Simulation summary

ZrAuIn (#216)
functional: SCAN
volume: 22.1 Å³ per atom

Al3Ni2 (Immm)
functional: DFT-LDA
volume: 12.5 Å³ per atom

Bi2WO6 (Aea2), -2.25% uniaxial strain along [010]
functional: r2SCAN+SOC
volume: 13.8 Å³ per atom
expt.: unstrained Bi2WO6 (Pca21): volume 13.53 Å³/atom (296 K, diffraction)

HfNbRu2N4 (#156)
functional: SevenNet-l3i5 (machine-learned potential)
volume: 13.6 Å³ per atom

ScHfP2 (C2/m)
functional: DFT (PBEsol)
volume: 17.7 Å³ per atom

vanadium diboride (#166)
functional: DFT (PBEsol)
volume: 8.2 Å³ per atom
expt.: VB2 (P6/mmm): volume 7.93 Å³/atom (295 K, diffraction)

CdInAlSe3Te (#1), under uniaxial strain of +1.2% in the [100] direction
functional: DFT (r2SCAN)
volume: 29.4 Å³ per atom

Cs2HfCl4Br2 (#12)
functional: hybrid DFT (HSE06)
volume: 35.1 Å³ per atom